Calculated properties

compound	space group	case	functional	remark	result	experiment
epsilon-InSe	-	with -2% equibiaxial strain applied parallel to (0001)	PBE+D3(BJ)	-	a-axis lattice constant 3.944 Å; c-axis length 16.80 Å	unstrained InSe (P-6m2): a = 4.005, c = 16.64 Å (X-ray diffraction)
AgCuSn(0 0 1)	No. 139	19.2 Å thick film	DFT-PBEsol	-	electronic density of states near the Fermi level (within about 0.2 eV) 0.331 states/eV per atom	-
ordered Zr$_{0.5}$Ti$_{0.5}$Cu	No. 123	-	DFT-PBEsol	-	calculated E$_{gap}$ 0.00 eV	-
HfSn$_4$S$_{10}$	No. 12	2D sheet, layer number N = 1	r2SCAN+rVV10	doubtful: it includes the strain energy of another functional's geometry	ΔH$_f$ -0.74 eV/atom	-